DFT results

AgAl3(001) slab (C2/m), 14.4-Å-thick slab by GGA-PBEsol → WF 4.17 eV
Hf5Zr (P-6m2) by vdW-DF-cx (remark: doubtful: it includes the strain energy of another functional's geometry) → E_form 0.00 eV/atom
SiGe3S4Se4 (P1) by r2SCAN0 → computed width of the largest electronic gap close to EF 3.208 eV, computed energy separation between the highest filled and lowest empty states 3.208 eV
In3AlO6 (R3), neutral Al-on-In antisite (site 2 of 3), 40-atom cell by HSE06@PBE → computed width of the largest electronic gap close to EF 3.046 eV, computed energy separation between the highest filled and lowest empty states 3.046 eV
CrTiN2 (R-3m), W_Ti, 1 out of 7 by GGA-PBEsol → D(E) averaged from about 0.4 eV below to about 0.4 eV above EF 0.428 states/eV per atom, spin polarisation in the vicinity of the Fermi level -12.84 %, total spin magnetic moment of the cell 12.9 μB, maximum local spin moment 1.861 μB
W3VS8 (Pmm2), neutral W interstitial, 24-atom cell by rev-vdW-DF2 (remark: doubtful: the cells may differ in a second way, such as a distortion that only some of them made, so their differences needn't come from the stated change) → D(E) averaged from about 0.4 eV below to about 0.4 eV above EF 0.191 states/eV per atom
Li2NbVF6 (R3) by r²SCAN (remark: doubtful) → electron effective mass 7.71 m_0
Hf6ZrN7 (C2/m), C substituting for N (site 2 of 4), 14.3% C by GGA-PBE → D(E) averaged from about 0.4 eV below to about 0.4 eV above EF 0.281 states/eV per atom
Li2TaNbO6 (R3), N_O (site 1 of 2), 1 out of 24 by SevenNet-0 (machine-learned potential) → energy of substitution 4.86 eV
ordered In0.2Al0.8Sb (Cm), V_Al⁰ (site 1 of 4), 30-atom host supercell, chemical potentials taken from the elemental phases by PET-OMat-S (machine-learned potential) → E_f 2.31 eV
In3AlN4 (R3m), neutral Al-on-In antisite (site 3 of 3), 32-atom cell, from the pure elements by GGA-PBE → E_f -2.72 eV
Li2Ga2Se3S (Cm), (010) surface, 7.9 Å film by GGA-PBEsol → ionisation energy 5.65 eV
CdHgSeTe (R3m), (11-20) surface, 6.7 Å film by GGA-PBEsol → average distance from each atom to its closest neighbor 2.650 angstrom, vertical distance between the film's topmost and bottommost nuclei 5.000 angstrom, closest atom–atom distance 2.584 angstrom
B31 NiSi by GGA-PBEsol → volume 11.8 Å³ per atom; vs measured: volume 12.09 Å³/atom (diffraction)
Rb2PdTe2 (Immm) by DFT-LDA → volume 32.4 Å³ per atom
ordered Ga0.5Al0.5As, (11-20)-oriented film, ~8 Å slab cut parallel to the {110} planes of the cubic parent structure by GGA-PBEsol → ionisation energy 5.21 eV
WSeTe, P_Se in a sheet, 1 out of 12 by HSE → computed width of the largest electronic gap close to EF 0.890 eV, computed energy separation between the highest filled and lowest empty states 0.777 eV, total spin magnetic moment of the cell 1 μB, maximum local spin moment 0.196 μB
Li2TaNbS6 (Pmc2_1), W_Ta, 1 out of 4 by r²SCAN (remark: doubtful) → total spin magnetic moment of the cell 0.154 μB, maximum local spin moment 0.091 μB
LiH (R-3m), Zn_Li, 1-in-16 doping, with -2.4% equibiaxial strain parallel to (111) by GGA-PBEsol → a-axis lattice constant 2.747 angstrom, lattice constant c 6.978 angstrom, average distance from the impurity site to the 6 nearest atoms 1.874 angstrom, relative change in volume per atom 0.090 %
KFe2As2 (I4/mmm), (101) surface, 3.6 Å film by GGA-PBE → D(E) averaged from about 0.2 eV below to about 0.2 eV above EF 0.625 states/eV per atom, spin polarisation in the vicinity of the Fermi level -72.78 %, maximum local spin moment 2.137 μB
Na2TaNbO6 (R3) by r²SCAN → computed Eg 3.28 eV
1T-SnSSe, two-dimensional crystal, 3 layers thick by r2SCAN+D3(BJ) (remark: doubtful) → ionisation energy 5.99 eV
FeIr2Ni4Ge (Pmmm), biaxially strained by -0.5% in the ordered crystal's own (100) plane by GGA-PBE → D(E) averaged from about 0.4 eV below to about 0.4 eV above EF 0.905 states/eV per atom, spin polarisation in the vicinity of the Fermi level -16.73 %, maximum local spin moment 2.863 μB
GaAl2B3N6 (Cm) by HSE06@PBE → computed width of the largest electronic gap close to EF 5.607 eV, computed energy separation between the highest filled and lowest empty states 5.607 eV